{"compound": "TiCoPt", "space_group": "I4mm", "system": "(103) surface", "method": "DFT-r2SCAN", "surface formation energy [J m-2]": 2.16}
{"compound": "RbInH2", "space_group": "No. 63", "system": "neutral indium vacancy", "method": "r²SCAN+rVV10", "vacancy-induced Δμ_tot [Bohr magnetons]": 0.00}
{"compound": "MgGa2SiN4", "space_group": "I-42m", "method": "HSE06+D3", "computed Eg (direct) [eV]": 4.60, "computed band gap including spin-orbit coupling [eV]": 4.41, "density [g/cc]": 4.82, "decomposition energy ΔEd (compound minus competing phases) [meV atom⁻¹]": 30}
{"compound": "TiMoN2", "space_group": "No. 194", "method": "DFT-r2SCAN", "density [g/cc]": 7.33, "decomposition energy ΔEd (compound minus competing phases) [meV atom⁻¹]": 201, "atomization energy per atom [eV atom⁻¹]": 6.01, "D(EF) [per eV per atom]": 0.69}
{"compound": "La3V2N6", "space_group": "No. 139", "measured": "volume 14.01 Å³/atom (diffraction)", "method": "DFT-r2SCAN", "volume per atom [A^3/atom]": 13.8}
{"compound": "Hf3Ge2", "space_group": "P4/mbm", "method": "DFT-PBEsol", "density [g/cc]": 12.34, "decomposition energy ΔEd (compound minus competing phases) [meV atom⁻¹]": -11, "D(EF) [per eV per atom]": 0.69}
{"compound": "C14 ZrAl2", "space_group": "P63/mmc", "system": "(10-10) surface", "method": "DFT-r2SCAN", "surface formation energy [J m-2]": 1.79}
{"compound": "NdCo9Si4", "space_group": "No. 140", "method": "DFT-r2SCAN", "square root of the Fermi-surface average of v_F² [10⁵ m/s]": 2.66, "intraband plasma frequency for a-axis polarisation [eV]": 2.24, "unscreened plasma frequency along b [eV]": 2.24, "plasma frequency along the c axis [eV]": 2.39}
{"compound": "Bi14WO24", "space_group": "P1", "method": "r²SCAN with spin-orbit coupling", "r2SCAN spin splitting at the valence band maximum [meV]": 51, "r2SCAN spin splitting at the conduction band minimum [meV]": 18, "r²SCAN linear spin-splitting constant α_CBM [eV Å]": 0.20, "proportion of Rashba-type spin texture at the CB edge calculated with r²SCAN [%]": 29, "proportion of conduction band edge spin polarization along one axis, r2SCAN meta-GGA [%]": 71}
{"compound": "(201)-oriented TaNb2Si2 surface", "space_group": "No. 127", "method": "DFT-r2SCAN", "surface formation energy [J m-2]": 2.18}
{"compound": "Tb3InS", "space_group": "No. 62", "method": "r²SCAN+rVV10", "bulk modulus K [GPa]": 69}
{"compound": "Cs4HfSe4", "space_group": "No. 121", "system": "neutral selenium vacancy, Se-rich", "method": "r²SCAN+rVV10", "defect formation energy [eV]": 4.68}
{"compound": "Ba2ZnGe2S7", "space_group": "No. 113", "method": "derived from HSE06, and from the study of self-trapping (r²SCAN+rVV10, with the carrier's self-interaction removed), with any spin-orbit correction", "computed separation of the self-trapped hole level from the CBM (any SOC correction included in the gap) [eV]": 2.07}
{"compound": "Sr8Pa3IrF44", "space_group": "No. 1", "method": "HSEsol", "computed Eg (direct) [eV]": 2.15, "density [g/cc]": 4.66, "decomposition energy ΔEd (compound minus competing phases) [meV atom⁻¹]": 87}
{"compound": "Cu15Mg8CrO32", "space_group": "No. 12", "method": "r²SCAN+U", "shear elastic modulus [GPa]": 31, "elastic modulus [GPa]": 84}
{"compound": "Gd2Rh2Pb", "space_group": "Immm", "method": "r²SCAN+rVV10", "heat of formation [eV atom⁻¹]": -0.71}